zirconium tantalum carbide (Zr₂TaC₃) (space group Immm) was studied in r2SCAN meta-GGA, where its formation energy equals -0.93 eV/atom.
Within r2SCAN meta-GGA, MnCo7 (space group Fm-3m) is found to have a formation energy of 0.00 eV/atom.
TlZn7Sc15HfO32 (space group Cm) was studied in r2SCANh, where its formation energy equals -3.17 eV/atom.
GeS₁₄Sc₂Zr₅ (space group P1̄) was studied in r2SCAN meta-GGA, where its formation energy equals -1.72 eV/atom.
Within r2SCAN meta-GGA, LaYTeO6 (space group P212121) (no spin) is found to have a formation energy of -2.77 eV/atom.
Within r2SCAN meta-GGA, GdO₄₈SbSn₂₂ (space group Cm) is found to have a formation energy of -1.91 eV/atom.
KLiPt4Al8 (space group R-3m) was studied in r2SCAN meta-GGA, where its formation energy equals -0.84 eV/atom.
Ag₂Hg₂LiMg₂S₁₀Tl₃ (space group C222) was studied in r2SCAN meta-GGA, where its formation energy equals -0.60 eV/atom.
Within HSE06 hybrid DFT, Mg₃Se₂Te₄Zn₃ (space group P4̄m2) is found to have a formation energy of -0.94 eV/atom.
Within r2SCAN+U, Ba₄Fe₄MoO₃₂S₇ (space group P1) is found to have a formation energy of -2.09 eV/atom.
Within r2SCAN+rVV10, promethium tin oxide (Pm₂Sn₂O₇) (space group Fd3̄m) is found to have a formation energy of -2.88 eV/atom.
Within r2SCAN meta-GGA, Ge₃N₆Ti₈ (space group P6̄m2) is found to have a formation energy of -1.50 eV/atom.
Rh8CdZn7Sb8 (space group Immm) was studied in r2SCAN+rVV10, where its formation energy equals -0.38 eV/atom.
Within r2SCAN meta-GGA, the V-Ni compound VNi₃ (space group P6₃/mmc) is found to have a formation energy of -0.20 eV/atom.
S₆SbSi₂Tl (space group C2/c) was studied in r2SCAN+rVV10, where its formation energy equals -0.58 eV/atom.
Within r2SCAN meta-GGA, magnesium tungsten nitride (Mg₂W₃N₅) (space group P6̄m2) is found to have a formation energy of -0.88 eV/atom.
C₄N₆Sc₅Th₂Zr₃ (space group Cm) was studied in r2SCAN meta-GGA, where its formation energy equals -1.50 eV/atom.
YTa3O9 (space group Pmc21) was studied in r2SCAN meta-GGA, where its formation energy equals -3.29 eV/atom.
RbPrO2 (space group R-3m) was studied in r2SCAN meta-GGA, where its formation energy equals -2.77 eV/atom.
Co₄(H₂PO₃)(H₃PO₂)(H₂PO₂)₂Cl₅·3H₂O (space group P1) was studied in r2SCAN+U+rVV10, where its formation energy equals -1.19 eV/atom.
In experiments on HfTiO4 (orthorhombic alpha-PbO2 type, disordered, Pbcn), the formation enthalpy is -2034 kJ/mol, or -3.513 eV/atom (powder, 298 K, oxide-melt solution calorimetry with tabulated oxide enthalpies). Within r2SCAN meta-GGA, hafnium titanium oxide (HfTiO₄) (space group I4̄m2) is found to have a formation energy of -3.53 eV/atom.
Within HSEsol, calcium copper nickel oxide (Ca₇Cu₁₆NiO₃₂) (space group P2) is found to have a formation energy of -1.23 eV/atom.
Ta2Te3 (space group C2/m) was studied in rev-vdW-DF2, where its formation energy equals -0.33 eV/atom.
Within r2SCAN+rVV10, the Ca-Ag-Bi compound CaAgBi₂ (space group P4/nmm) is found to have a formation energy of -0.44 eV/atom.